DFT results

Task: estimate the r2SCAN meta-GGA result for the terbium rhodium boride TbRh₃B₂ [P6/mmm] (spin-restricted).
Answer: crystal density 10.35 g/cm3 and density of states at the Fermi level 0.358 per eV per atom

Q: What does r2SCAN meta-GGA give for the (110) face of V₄Zn₅ intermetallic [I4/mmm]?
A: The surface energy is 1.7 J m⁻².

Q: What does G0W0 with spin-orbit coupling give for Cd₅Te₄Se [I4̄]?
A: The calculated band-gap energy is 1.5 eV.
Experimentally, Cd5Te4Se (alloy, F-43m) has a band gap of 1.43 eV (photoluminescence).

Task: estimate the r2SCAN meta-GGA result for the nickel boride NiB₄ [R3̄m].
Answer: E_f 0.0 eV per atom